## VMoO$_5$ (space group P4/n, no. 85), ultrathin sheet, 2-layer
r2SCAN+D3(BJ) results
net magnetization: 0.1 Bohr magnetons per atom

## WMoO$_6$ (space group Pmn2$_1$, no. 31), ultrathin sheet, 2-layer
r2SCAN0 results
theoretical min. direct gap: 4.457 eV

## SiS$_2$ (space group P4$_2$/nmc, no. 137), ultrathin sheet, 3-layer
rSCAN results
theoretical min. direct gap: 2.384 eV

## B20 RuSi, neutral vacancy on the ruthenium sublattice, 32-atom host supercell
HSE03 results
remark: doubtful: the step to a band edge, which was taken from another method's bands, may not hold here
theoretical largest spacing between adjacent energy levels near the Fermi level: 0.524 eV
theoretical electronic gap between occupied and empty levels: 0.000 eV
experimental value: undoped RuSi (P213): band gap 0.26 eV (electrical transport)